LuNi4Sb2Y (space group P-3m1) (2 + 2 superlattice) was studied in PET-OMat-S (machine-learned potential), where its bulk modulus K equals 113 GPa.

Within HSE06+D3, an isolated sheet of HISeZr (two layers, turned 180°, Se over H) is found to have a theoretical minimum vertical band gap of 1.003 eV and an interlayer binding energy E_b of the two sheets of 0.237 J m-2.

Within HSE06 hybrid DFT, beta-cristobalite SiO2 (space group I-42d) is found to have an electron band mass of 0.56 m_e. In experiments on SiO2 (amorphous), the electron mass is 0.5 m_e (film, tunnelling effective mass, thermally grown thin oxide, Fowler-Nordheim tunnelling).

Al4Co2CuNi (space group Pmm2) was studied in HSE06 hybrid DFT, where its E_f equals -0.4 eV/atom.

VPdAu (space group Pmmn) (2 + 2 superlattice) was studied in DFT (PBEsol), where its mean density of states in a window of roughly ±0.4 eV centred on E_F equals 0.838 states/eV per atom.

Within r2SCAN meta-GGA, FMoSe2 (space group R-3m) is found to have a theoretical electronic band gap of 0.0 eV.

B19 IrW was studied in WC, where its mean density of states in a window of roughly ±0.4 eV centred on E_F equals 0.637 states/eV per atom.

Within DFT (PBEsol), Ti4Fe2IrRh (space group P4/nmm) (2 + 2 superlattice) is found to have a magnetic moment of 0.2 μB/atom.

Within DFT (PBEsol), CoPtZr4 (space group I422) is found to have an average volume per atom of 19 A^3/atom.

Within r2SCAN meta-GGA, AsCuGeTe (space group R3m) is found to have a mean density of states in a window of roughly ±0.4 eV centred on E_F of 0.274 states/eV per atom.

RuPtCuAl3 (space group Cmmm) (2 + 2 superlattice) was studied in r2SCAN meta-GGA, where its crystal density equals 9.014 g/cm³, its mean NN distance equals 2.538 Å, its lattice parameter a equals 4.143 Å, its cell length b equals 12.47 Å, its unit-cell parameter c equals 12.57 Å and its avg. distance from Ru to its 14 NNs equals 2.748 Å.

Within HSE06 hybrid DFT, RuPtCoNi2Al3 (space group R3m) (1 + 1 superlattice) is found to have a mean density of states in a window of roughly ±0.4 eV centred on E_F of 0.189 states/eV per atom, a DOS spin polarization near E_F of 48.56 % and a maximum local spin moment of 2.196 μ_B.

Within DFT (PBEsol), AlCu5 (space group P-62m) is found to have an E_f of -0.1 eV/atom.

K2NbO6Ta (space group R3m) (2 + 2 superlattice) was studied in DFT (PBEsol) (remark: doubtful), where its reciprocal of the direction-averaged inverse hole effective mass equals 1.460 m_e.

Within HSE06 hybrid DFT, BrClO4Sb2Sr2 (space group Pm) (1 + 1 superlattice) is found to have a crystal density of 4.485 g/cm³, a mean NN distance of 2.290 Å, a lattice parameter a of 7.072 Å, a cell length b of 4.170 Å, a unit-cell parameter c of 7.730 Å and a conventional-cell β of 103.7 °.

B2 AlRu was studied in MN15-L, where its theoretical electronic band gap equals 0.0 eV. When it is measured, the band gap is 0 eV (metallic, no gap).

NbO4Ru (space group Cmmm) (1 + 1 superlattice) was studied in DFT-LDA, where its average volume per atom equals 11 A^3/atom.

Within HISS+SOC, AlV4W (space group F-43m) is found to have an average volume per atom of 14 A^3/atom.

ZrTaC2 (space group P-3m1) (3 + 3 superlattice) was studied in r2SCAN meta-GGA, where its bulk modulus K equals 281 GPa.

Within PET-OMAD-S (machine-learned potential), GeHfSe8SiZr (space group I-4) (1 + 1 superlattice) is found to have an E_f of -0.7 eV/atom.

GdInO3 (space group P-3m1) (2 + 2 superlattice) was studied in DSH, where its maximum local spin moment equals 6.923 μ_B.

C54 Si2Ti (space group Fddd) was studied in SOGGA, where its mean density of states in a window of roughly ±0.4 eV centred on E_F equals 0.357 states/eV per atom.

AuGaHf (space group F-43m) was studied in PET-MAD-S 1.6 (machine-learned potential), where its E_f equals -0.5 eV/atom.

Au2CoNi2 (space group I4mm) was studied in DFT (PBEsol), where its E_f equals 0.1 eV/atom.

Nb5Pd (space group P4/mmm) was studied in WC, where its theoretical electronic band gap equals 0.0 eV.

Within rSCAN, AuLiPd (space group Imma) (1 + 1 superlattice) is found to have a mean density of states in a window of roughly ±0.4 eV centred on E_F of 0.341 states/eV per atom.

CoFeMn10 (space group Cmmm) (2 + 2 superlattice) was studied in r2SCAN meta-GGA (remark: doubtful: it relaxed to a cell whose proportions differ from the given one's by over 8%), where its mean density of states in a window of roughly ±0.4 eV centred on E_F equals 0.774 states/eV per atom, its DOS spin polarization near E_F equals -14.69 % and its maximum local spin moment equals 3.733 μ_B.

AsIrLa (space group I41md) was studied in r2SCAN meta-GGA, where its average volume per atom equals 22 A^3/atom.

Within DFT (PBEsol), MgAsP (space group C222) (2 + 2 superlattice) is found to have a theoretical electronic band gap of 0.9 eV.

LiCuAl2Se2S2 (space group C2) (1 + 1 superlattice) was studied in DFT-LDA (remark: doubtful: it includes the strain energy of another functional's geometry), where its E_f equals -1.0 eV/atom.

SrAuSn2 (space group Cmcm) was studied in DFT (PBEsol), where its E_f equals -0.6 eV/atom.

Within r2SCAN meta-GGA, BrCeSe (space group P4/nmm) is found to have an E_f of -2.1 eV/atom.